Compound & Symmetry & System & Method & Remark & Result & lab value \\
\hline
hexagonal ZnTe & P63mc, no. 186 & - & DFT-LDA & - & volume 28.0 Å³ per atom & ZnTe (F-43m): volume = 28.22 Å³/atom (diffraction) \\
trigonal MgAl2CGe & P3m1, no. 156 & - & GGA-PBEsol & - & density of states within about 0.2 eV of the Fermi level 0.208 states/eV per atom & - \\
trigonal ordered In0.5Ga0.5Se0.75Te0.25 & P3m1, no. 156 & ε_biax = +1% in the (0001) plane & DFT-LDA & - & volume 27.7 Å³ per atom & - \\
monoclinic BaSnS2 & P21/c, no. 14 & +2% strain applied along the [010] axis & GGA-PBEsol & - & electron effective mass 0.62 electron masses & - \\
trigonal ordered Cd0.5Mg0.5S0.75Te0.25 & P3m1, no. 156 & - & GGA-PBEsol & - & formation energy -0.91 eV per atom & - \\
Pd3Al & Pm-3m & on the lattice of Ni3Al & EAM (force field) & without LO-TO splitting & highest zone-center phonon 386 cm⁻¹ & - \\
trigonal ordered In0.25Ga0.75Te0.25Se0.75 & P3m1, no. 156 & ε_biax = -0.8% in the (0001) plane & PET-OMAD-S+D3(BJ) (machine-learned potential) & - & energy relative to the unstrained cell 1.026 meV/atom; mean in-plane stress, positive in tension -0.814 GPa & - \\
orthorhombic AgInAsCl & I212121, no. 24 & biaxially strained by +2% in the (001) plane, cell otherwise fixed & PET-OMat-S (machine-learned potential) & - & energy relative to the unstrained cell 3.788 meV/atom; mean in-plane stress, positive in tension 1.031 GPa & - \\